DFT results

At the PBE level, NbAg3 (Pm-3m) shows a volume per atom of 18 Å³ per atom. At the PBE0 level, Cu$_2$InGaTe$_4$ (I$\bar{4}$, no. 82) shows a calculated band-gap energy of 1.8 eV. In the lab, Cu2InGaTe4 (alloy, I-42d) shows a band gap of 1.27 eV (film, optical absorption). At the PET-OMat-S (machine-learned potential) level, Mg2PdZn (P4/mmm) (-3% uniaxial strain along [110]) shows a strain energy per atom of 3.335 meV atom⁻¹ and a σ$_{uniaxial}$ (tensile > 0) of -1.966 GPa. According to rVV10, trigonal Ga₄TeSeS₂ (P3m1, #156) has a lowest zone-center optical phonon frequency (negative if imaginary) of 20.33 1/cm. At the revPBE level, a two-dimensional crystal of BiSbSTe$_2$ (+1% biaxial strain in its plane) shows a CBM depth below vacuum of 4.5 eV. At the PBE level, CaPt$_2$Al$_9$ (P6/mmm, no. 191) (-1% biaxial strain in the (0001) plane) shows a lattice constant a of 8.130 Å, a unit cell dimension c of 3.970 Å, a theoretical density of 4.919 g/cm^3, an average nearest-neighbor distance of 2.623 Å, a minimum first-shell coordination distance d$_{min}$ of Ca of 3.468 Å and a d$_{max}$ from Ca to its first coordination shell of 3.468 Å. According to PET-OMat-S (machine-learned potential), KLaO$_2$ (R$\bar{3}$m, no. 166) (remark: without LO-TO splitting) has an ω$_{max}$(Γ) of 404 1/cm. At the PET-OMat-S (machine-learned potential) level, TiVSi$_4$ (Amm2, no. 38) (-1.5% uniaxial strain along [001]) shows a volume per atom of 14 Å³ per atom. According to PBE+D3(BJ), InS (indium monosulfide) (C2/m, no. 12) (+1% biaxial strain in the (001) plane, other dimensions held) (remark: without LO-TO splitting) has an ω$_{max}$(Γ) of 284 1/cm. When unstrained InS (Pnnm) is measured, the highest zone-centre phonon is 317.6 cm⁻¹ (single crystal, 300 K, Raman scattering). At the SCAN level, HfWN$_2$ (P$\bar{3}$m1, no. 164) (remark: doubtful) shows a ⟨v$_F$⟩ of 4.033 10⁵ m/s. At the GW (G₀W₀@LDA) level, PbTiO$_3$ (lead titanium oxide) (P4mm, no. 99) shows a calculated band-gap energy of 3.2 eV. At the PBE level, Cs2SnZnBr6 (I4/m) shows a volume per atom of 36 Å³ per atom. At the PBEsol level, Mn$_2$P (dimanganese phosphide) (P$\bar{6}$2m, no. 189) (spins ferromagnetic) shows a DOS within ~0.2 eV of E$_F$ of 0.905 states/eV per atom, a spin polarisation near the Fermi level of 52.35 % and a largest atomic spin magnetic moment of 2.636 μB. In experiments on Mn2P (hexagonal, P-62m), the ordered moment is 1.68 μB (for Mn, 4.2 K, Mn II site). At the HSE06 level, a two-dimensional crystal of Sn$_2$GeS$_6$ shows a calculated direct gap E$_g$,dir of 2.370 eV. At the PBE level, IrCuAl4 (I422) shows a formation enthalpy of -0.4 eV/atom. According to PET-OMAD-S (machine-learned potential), YIn$_2$Cu$_3$O$_6$ (C2/m, no. 12) (-1.2% uniaxial strain along [001]) has a volume per atom of 14 Å³ per atom. At the PBEsol level, SnSi$_3$O$_8$ (P2/m, no. 10) (-1.5% uniaxial strain along [001]) shows a volume per atom of 9 Å³ per atom. According to LDA, In$_2$TeP (Ama2, no. 40) has a DOS within ~0.4 eV of E$_F$ of 0.274 states/eV per atom. According to PBE, Al2AsP (P3m1) (+3% biaxial strain in the (10-10) plane) has a lowest zone-center optical phonon frequency (negative if imaginary) of 92.14 1/cm and an average high-frequency dielectric constant of 9.043. According to HSE06@PBE, AlB$_3$N$_4$ (Pmm2, no. 25) (at 3 GPa) has a calculated band-gap energy of 4.2 eV. At the GW (G₀W₀@PBE) level, YInGa$_2$O$_6$ (P$\bar{3}$m1, no. 164) shows a calculated band-gap energy of 3.4 eV. At the PBE level, gamma′-Fe4C (Pm-3m) (spins alternating (111) planes) shows a volume per atom of 11 Å³ per atom. According to PET-OMAD-S (machine-learned potential), AlGa2PAs2 (Imm2) has a θ$_D$ from elastic constants of 350.1 K. At the EAM (force field) level, Ta$_2$MoCo$_9$ (R$\bar{3}$m, no. 166) (+0.8% uniaxial strain along [0001]) shows a volume per atom of 12 Å³ per atom.